CoPt₃ [I4/mmm] / optB86b-vdW / volume 14.4 Å³/atom [measured: CoPt3 (Pm-3m): volume 14.06 Å³/atom (diffraction)]
ordered SrCaMgAs₀.₅P₁.₅ [Cm] / r²SCAN / volume 25.3 Å³/atom